1. alpha-Zr(0001) slab, 15.4 Å thick film: optB88-vdW calculated bandgap 0.00 eV [measured: bulk Zr (P63/mmc): band gap = 0 eV (a metal, no gap)]
2. hexagonal ReRu₃(0001) slab [P6₃/mmc, no. 194], 6.5 Å thick film: r²SCAN WF 4.92 eV
3. tetragonal Ni₅Li₄Ga(110) slab [P4/m, no. 83], 8.8 Å thick film: GGA-PBE average nearest-neighbor distance ⟨dNN⟩ 2.444 Å, vertical distance between the film's topmost and bottommost nuclei 8.585 Å, min. internuclear distance 2.377 Å
4. PdPb2 [I4/mcm]: r²SCAN lattice parameter a 6.939 Å, unit cell dimension c 5.907 Å, theoretical density 12.16 g/cm3, average nearest-neighbor distance ⟨dNN⟩ 2.976 Å, mean bond length at the Pd site for 10-fold coordination 2.981 Å [measured: a = 6.849, c = 5.833 Å (CuAl2 type, X-ray diffraction)]